First-principles data

| crystal | symmetry | case | functional | average volume per atom [Å³/atom] | lab value |
|---|---|---|---|---|---|
| nickel boride (NiB) | Cmcm | - | PBEsol | 7.8 | volume 8.02 Å³/atom (diffraction) |
| CaZrBi2 | R-3m | -1.2% uniaxial strain along [1-100] | PBEsol | 28.8 | - |